Calculated properties

r2SCAN gives orthorhombic Mn₃N [Cmmm] a maximum on-site magnetic moment of 4.06 μB, a saturation magnetisation μ_0M_s of 0.06 T, a magnitude of the spin polarization at the Fermi level of 25 % and an E(lowest non-FM order) − E(FM) of -159 meV per magnetic atom.
r2SCAN gives tetragonal CaIrGe [P4/nmm] a formation energy of -0.7 eV per atom.
r2SCAN predicts that trigonal ZnTiTeO₆ [P321] has a density of 5.76 g/cm³ and a cohesive energy per atom of 4.79 eV per atom.
r2SCAN+rVV10 predicts that tetragonal BaY₂O₂ [I4/mmm] has a specific surface energy of the easiest face in its most favourable termination of 0.58 J/m2 and a work function of the most stable termination of the lowest-energy surface of 2.94 eV.
r2SCAN predicts that LuHf2IrGeAs [Pmmn] has a modulus of elasticity in shear of 65 GPa and a Young modulus of 167 GPa.
r2SCAN predicts that orthorhombic Zr₃₂Au₁₄C₁₆PS [Amm2] has a formation energy of -0.8 eV per atom.
r2SCAN predicts that the hexagonal LaAl₃C₃ (101̄0) surface [P6₃/mmc] has an ionization potential of 3.5 eV.
HSE06 predicts that orthorhombic LiMgGeO₂(BO₃) [Pbam] has a computed energy gap of 5.7 eV.
r2SCAN gives hexagonal Mo₁₅S₁₉ [P6₃/m] a cell volume per atom of 21 Å^3/atom. In the lab, Mo15S19 (P63/m) shows a volume of 20.46 Å³/atom (diffraction).
r2SCAN predicts that monoclinic Na₂GaIO₆ [P2₁/c] has a formation energy of -1.3 eV per atom.
r2SCAN predicts that the rhombohedral TlBa₂NbO₆ (101̄4) surface [R3̄] has a γ_surf of 1.0 J/m2.
r2SCAN predicts that trigonal Y₂C [P3̄m1] has a cell volume per atom of 23 Å^3/atom. As measured, Y2C (R-3m) has a volume of 22.71 Å³/atom (diffraction).
r2SCAN+U predicts that orthorhombic ZnNiSnO₄ [Imma] has a formation energy of -1.7 eV per atom.
r2SCAN gives tetragonal CeOsSi [P4/nmm] a formation energy of -0.7 eV per atom.
r2SCAN predicts that tetragonal Rb₂ZnSiTe₄ [I4̄2m] has a magnetic moment per atom of 0.0 μ_B/atom.
r2SCAN, against HSE06's band edges gives K on Ba's site in Ba3PtZrSe2S4 [Cc] a donor level below the CBM of 1.94 eV, an acceptor CTL w.r.t. VBM of 0.42 eV, a deepest defect transition level, from the nearer of the VBM and CBM of 0.42 eV, an acceptor PL peak energy of 1.53 eV and a classical capture barrier height in the configuration coordinate diagram of 1.34 eV.
HSE06 predicts that cubic CaPd₃Ti₄O₁₂ [Im3̄] has a formation energy of -2.3 eV per atom.
r2SCAN predicts that monoclinic CsCo₂₀As₆ [Cm] (remark: the magnetic order is undecided) has a magnetic moment per atom of 0.3 μ_B/atom.
a search for surface states (r2SCAN) gives beta-Y₂Si₂O₇ a computed energy range of the band gap covered by surface states of 0.63 eV, a computed band gap narrowing due to occupied surface states of 0.47 eV and a computed extent of unoccupied surface states into the band gap of 0.16 eV.
a fit to the RPA's screening (on r2SCAN's bands) predicts that orthorhombic Na₂Ge₂Se₅ [Pna2₁] has an inverse screening length of 1.14 Å⁻¹.
HSE06 gives hexagonal TaNF₂ [P6₃/mmc] a computed energy gap of 1.9 eV.
r2SCAN predicts that LuScAl2O6 [Pmc21] has a compression modulus of 225 GPa.
r2SCAN+U+rVV10 predicts that the (001) surface of Cu2V2O7 [C2] has a γ_surf of 0.2 J/m2.
r2SCAN+rVV10 gives tetragonal HgTe [P4₂/mnm] a formation energy of -0.1 eV per atom. In experiments on HgTe (F-43m), the formation enthalpy is -7.6 kcal/mol (298 K).